Computed values

According to DFT (r2SCAN), a Mg interstitial in Mn₂Fe(CN)₆ (manganese ferrocyanide) (#162) has a change in total magnetization of the cell upon insertion of one Mg atom of 2 μB.
At the r2SCAN+U level, SrMo4O12 (Im-3m) shows a max. atomic moment of 0.10 μB, a μ_0M_s of 0.03 T and a spin polarization ratio at the Fermi energy (absolute value) of 5 %.
At the r2SCAN, against HSE06's band edges level, a Se atom occupying a N lattice site in sinoite (disilicon dinitride oxide) shows a donor transition level below the conduction band minimum of 2.27 eV, an acceptor ionisation energy (E_A − E_V) of 4.33 eV and a min(E_T − E_V, E_C − E_T) for the deepest defect level of 2.27 eV.
At the a fit to the RPA's screening (on r2SCAN's bands) level, chalcopyrite CuGaSe2 (I-42d) shows a screening wavenumber of 1.22 Å⁻¹.
According to hybrid DFT (HSE06), Cd₆SnO₈ (#225) has a calculated band gap of 1.44 eV.
At the DFT (r2SCAN) level, ordered Hf₀.₂₅Ti₀.₇₅ (#194) shows a ρ of 7.19 g/cm3, an E_compound − E_competing phases of 44 meV/atom, an energy of cohesion of 5.07 eV/atom and a density of states at the Fermi level of 0.88 per eV per atom.
At the DFT (r2SCAN) level, the (101) surface of La2NbO5 (Pnma) shows a surface formation energy of 0.54 J/m2.
Measurements on LiNb0.25Ta0.75O3 (alloy, R3c) find a band gap of 4.18 eV (diffuse reflectance). At the hybrid DFT (HSE06) level, Li4Ta3NbO12 (R3) shows a calculated band gap of 5.21 eV.